Computed values

[PBEsol] parascandolaite (KMgF3), +2% biaxial strain in the (001) plane: mass per unit volume = 3.068 g cm⁻³, average distance from each atom to its closest neighbor = 2.168 angstrom, minimum first-shell distance around Mg = 1.972 angstrom, distance from magnesium to the furthest atom in its first coordination sphere = 2.033 angstrom, lattice strain Δd/d0 of the (001) planes = -1.065 % [observed: unstrained KMgF3 (perovskite, Pm-3m): density = 3.151 g/cm³ (single crystal, 298 K, bulk density)]
[rev-vdW-DF2] PdTe2 (space group P-3m1): mass per unit volume = 8.089 g cm⁻³, average distance from each atom to its closest neighbor = 2.725 angstrom, a-axis lattice constant = 4.068 angstrom, lattice constant c = 5.180 angstrom, mean Pd-site bond distance (CN = 6) = 2.725 angstrom [observed: density = 8.29 g/cm³ (CdI2 type, polycrystal), a = 4.037, c = 5.126 Å (Cd(OH)2 type, 293 K, X-ray powder diffraction)]
[PBEsol] NiCoO2 (space group R-3m): mass per unit volume = 6.671 g cm⁻³, average distance from each atom to its closest neighbor = 1.820 angstrom, a-axis lattice constant = 2.781 angstrom, lattice constant c = 16.69 angstrom, mean Ni-site bond distance (CN = 2) = 1.800 angstrom
[PBE] KTiHf2O6 (space group C2/m): mass per unit volume = 5.782 g cm⁻³, average distance from each atom to its closest neighbor = 2.070 angstrom, a-axis lattice constant = 11.18 angstrom, b = 5.685 angstrom, lattice constant c = 5.438 angstrom, angle β between the conventional lattice vectors a and c = 116.2 °
[PBE] AlPb2TaO6 (space group Amm2): mass per unit volume = 9.487 g cm⁻³, average distance from each atom to its closest neighbor = 2.083 angstrom, a-axis lattice constant = 7.908 angstrom, b = 5.637 angstrom, lattice constant c = 5.641 angstrom, mean Al-site bond distance (CN = 6) = 1.981 angstrom
[PBE] ScZn5 (space group P6/mmm): mass per unit volume = 6.331 g cm⁻³, average distance from each atom to its closest neighbor = 2.644 angstrom, a-axis lattice constant = 5.184 angstrom, lattice constant c = 4.191 angstrom, average distance from the Zn site to its first coordination shell = 2.581 angstrom
[PBE] MgSn2O5 (space group Cmcm): mass per unit volume = 5.251 g cm⁻³, average distance from each atom to its closest neighbor = 2.041 angstrom, a-axis lattice constant = 3.994 angstrom, b = 10.48 angstrom, lattice constant c = 10.33 angstrom, mean Mg-site bond distance (CN = 6) = 2.148 angstrom
[PBEsol] alpha-cristobalite GeO2 (space group P41212): mass per unit volume = 3.893 g cm⁻³, average distance from each atom to its closest neighbor = 1.754 angstrom, a-axis lattice constant = 4.983 angstrom, lattice constant c = 7.190 angstrom, mean Ge-site bond distance (CN = 4) = 1.756 angstrom [observed: a = 4.99, c = 7.06 Å (α-cristobalite type); GeO2 (amorphous): density = 3.647 g/cm³]
[PBEsol] WSe3 (space group P4/nmm): mass per unit volume = 5.232 g cm⁻³, average distance from each atom to its closest neighbor = 2.340 angstrom, a-axis lattice constant = 6.631 angstrom, average distance from the Se site to its first coordination shell = 2.392 angstrom
[r²SCAN+D3(BJ)] TaSTe (space group R3m): mass per unit volume = 8.200 g cm⁻³, average distance from each atom to its closest neighbor = 2.576 angstrom, a-axis lattice constant = 3.500 angstrom, lattice constant c = 19.51 angstrom, mean Ta-site bond distance (CN = 3) = 2.467 angstrom
[rev-vdW-DF2] PbHgS2 (space group Amm2): mass per unit volume = 7.916 g cm⁻³, average distance from each atom to its closest neighbor = 2.705 angstrom, a-axis lattice constant = 3.896 angstrom, b = 3.789 angstrom, lattice constant c = 13.41 angstrom, mean Hg-site bond distance (CN = 5) = 2.762 angstrom
[PBE+D3(BJ)] Al2SeS (space group R3m), R3m order with 17% unlike pairs: mass per unit volume = 2.994 g cm⁻³, average distance from each atom to its closest neighbor = 2.382 angstrom, a-axis lattice constant = 3.636 angstrom, lattice constant c = 95.89 angstrom
[PBEsol] MgSiTa2O8 (space group P2): mass per unit volume = 7.408 g cm⁻³, average distance from each atom to its closest neighbor = 1.860 angstrom, a-axis lattice constant = 4.516 angstrom, b = 5.482 angstrom, lattice constant c = 4.911 angstrom, angle β between the conventional lattice vectors a and c = 91.07 °
[PBEsol] SrZr3O6 (space group P4/mmm): mass per unit volume = 5.543 g cm⁻³, average distance from each atom to its closest neighbor = 2.200 angstrom, a-axis lattice constant = 4.092 angstrom, lattice constant c = 8.181 angstrom, average distance from the Zr site to its first coordination shell = 2.442 angstrom
[PBE] HfNbSi2O8 (space group P-4m2): mass per unit volume = 6.119 g cm⁻³, average distance from each atom to its closest neighbor = 1.883 angstrom, a-axis lattice constant = 3.367 angstrom, lattice constant c = 10.90 angstrom, mean Si-site bond distance (CN = 4) = 1.845 angstrom
[PBEsol] Zn4S2SeTe (space group P3m1): mass per unit volume = 4.998 g cm⁻³, average distance from each atom to its closest neighbor = 2.377 angstrom, a-axis lattice constant = 3.959 angstrom, lattice constant c = 13.03 angstrom, mean Zn-site bond distance (CN = 4) = 2.435 angstrom
[PBEsol] Mn2RuCoGe2 (space group P-6m2): mass per unit volume = 9.158 g cm⁻³, average distance from each atom to its closest neighbor = 2.428 angstrom, a-axis lattice constant = 4.146 angstrom, lattice constant c = 5.057 angstrom, mean Ru-site bond distance (CN = 11) = 2.593 angstrom
[PBEsol] PbFI (space group P4/nmm): mass per unit volume = 7.415 g cm⁻³, average distance from each atom to its closest neighbor = 2.805 angstrom, a-axis lattice constant = 4.159 angstrom, lattice constant c = 9.142 angstrom, mean I-site bond distance (CN = 13) = 3.765 angstrom [observed: a = 4.237, c = 8.8 Å (single crystal, single-crystal diffraction)]
[r²SCAN] Ta2NbMoP4 (space group Pmm2): mass per unit volume = 9.045 g cm⁻³, average distance from each atom to its closest neighbor = 2.500 angstrom, a-axis lattice constant = 3.302 angstrom, b = 6.557 angstrom, lattice constant c = 5.721 angstrom, mean Nb-site bond distance (CN = 6) = 2.510 angstrom
[PBEsol] cubic BaTiO3, -0.75% biaxial strain in the (110) plane: mass per unit volume = 6.188 g cm⁻³, average distance from each atom to its closest neighbor = 2.146 angstrom, minimum first-shell distance around Ti = 1.977 angstrom, distance from titanium to the furthest atom in its first coordination sphere = 1.989 angstrom, lattice strain Δd/d0 of the (110) planes = 0.442 % [observed: unstrained BaTiO3 (cubic perovskite, Pm-3m): density = 6 g/cm³ (approximate)]
[PBE] wurtzite-derived orthorhombic ZnSnN2 (space group Pna2_1): mass per unit volume = 6.317 g cm⁻³, average distance from each atom to its closest neighbor = 2.074 angstrom, a-axis lattice constant = 5.910 angstrom, b = 6.811 angstrom, lattice constant c = 5.541 angstrom, mean Sn-site bond distance (CN = 4) = 2.092 angstrom [observed: ZnSnN2 (Pna21): a = 5.954 Å (film, synchrotron XRD, on the paper's own axes)]
[PBE] GaInN2 (space group P3m1): mass per unit volume = 6.346 g cm⁻³, average distance from each atom to its closest neighbor = 2.017 angstrom, a-axis lattice constant = 3.398 angstrom, lattice constant c = 5.562 angstrom, mean In-site bond distance (CN = 4) = 2.144 angstrom
[PBEsol] Si2SnGeO8 (space group Cmm2): mass per unit volume = 5.607 g cm⁻³, average distance from each atom to its closest neighbor = 1.819 angstrom, a-axis lattice constant = 6.139 angstrom, b = 6.275 angstrom, lattice constant c = 5.773 angstrom, mean Si-site bond distance (CN = 6) = 1.814 angstrom
[PBEsol] L10 CoNi (space group P4/mmm): mass per unit volume = 9.426 g cm⁻³, average distance from each atom to its closest neighbor = 2.423 angstrom